{"compound": "orthorhombic SiGe", "space_group": "Fmmm, no. 69", "method": "DFT-r2SCAN", "average volume per atom [A^3/atom]": 22.6}
{"compound": "tetragonal RbNaCa2AsSb", "space_group": "P4mm, no. 99", "method": "DFT (LDA)", "average volume per atom [A^3/atom]": 33.4}
{"compound": "Ga6P2As3Sb", "space_group": "Pmm2", "method": "GFN1-xTB (tight binding)", "average volume per atom [A^3/atom]": 24.2}
{"compound": "cubic TaV3", "space_group": "Fm-3m, no. 225", "method": "PET-MAD-S 1.6 (machine-learned potential)", "average volume per atom [A^3/atom]": 14.7}
{"compound": "rhombohedral BaHfAs2", "space_group": "R-3m, no. 166", "method": "OFR2", "average volume per atom [A^3/atom]": 25.8}
{"compound": "tetragonal BeNaAgSiSe4", "space_group": "I-4, no. 82", "method": "SCAN+rVV10", "average volume per atom [A^3/atom]": 22.5}
{"compound": "CsKAuBi", "space_group": "Ama2", "method": "DFT-PBEsol", "average volume per atom [A^3/atom]": 38.8}
{"compound": "rhombohedral Mg2SeTe", "space_group": "R-3m, no. 166", "system": "uniaxially strained by -0.5% along [1-100]", "method": "DFT-HSE06", "average volume per atom [A^3/atom]": 23.0}
{"compound": "Zr2AuC", "space_group": "P63/mmc", "method": "r2SCAN+SOC", "average volume per atom [A^3/atom]": 17.0}
{"compound": "trigonal Hf2Ru", "space_group": "P-3m1, no. 164", "method": "PET-MAD-S 1.6 (machine-learned potential)", "average volume per atom [A^3/atom]": 18.3}
{"compound": "trigonal AuSnSb", "space_group": "P3m1, no. 156", "system": "at p = 3 GPa", "method": "MS-PBEl", "average volume per atom [A^3/atom]": 23.6}
{"compound": "tetragonal KRbSr2Bi2", "space_group": "P4mm, no. 99", "method": "SG4", "average volume per atom [A^3/atom]": 46.0}
{"compound": "rhombohedral SiGe3", "space_group": "R3m, no. 160", "method": "DFT-r2SCAN", "average volume per atom [A^3/atom]": 22.1}
{"compound": "monoclinic Cu2GeS3", "system": "uniaxially strained by +0.8% along [001]", "method": "r2SCAN+D3(BJ)", "average volume per atom [A^3/atom]": 18.0}
{"compound": "orthorhombic BeZnS2", "space_group": "Pmc2_1, no. 26", "method": "SG4", "average volume per atom [A^3/atom]": 16.5}
{"compound": "lonsdaleite Ge", "system": "(11-20) in-plane biaxial strain of -1.2%", "method": "Tersoff (force field)", "average volume per atom [A^3/atom]": 22.2, "measured": "unstrained Ge (Fd-3m): volume 22.63 Å³/atom (298 K, diffraction)"}
{"compound": "orthorhombic Mo2RhCo", "space_group": "Pmmm, no. 47", "system": "uniaxially strained by +3.6% along [001]", "method": "DFT-HSE06", "average volume per atom [A^3/atom]": 13.7}
{"compound": "Li2SnSTe2", "space_group": "P3m1", "method": "DFT (LDA)", "average volume per atom [A^3/atom]": 22.1}
{"compound": "Zr2Ti2GeSi", "space_group": "P4mm", "system": "+1% biaxial strain in the (001) plane", "method": "rVV10", "average volume per atom [A^3/atom]": 18.5}
{"compound": "Ag4Br3I", "space_group": "Pm-3m", "method": "PBE0", "average volume per atom [A^3/atom]": 25.9}
{"compound": "tetragonal Pd2Cu2InSn", "space_group": "I4mm, no. 107", "method": "vdW-DF2", "average volume per atom [A^3/atom]": 19.3}
{"compound": "tetragonal CuBS2", "space_group": "I-42d, no. 122", "system": "(110) in-plane biaxial strain of +2%", "method": "DFT-r2SCAN", "average volume per atom [A^3/atom]": 14.5}
{"compound": "monoclinic Nb6Pt3Cu2Ni", "space_group": "C2/m, no. 12", "method": "DFT-r2SCAN", "average volume per atom [A^3/atom]": 15.4}
{"compound": "MgHg2Te3", "space_group": "Imm2", "system": "at 6 GPa", "method": "DFT-r2SCAN", "average volume per atom [A^3/atom]": 31.0}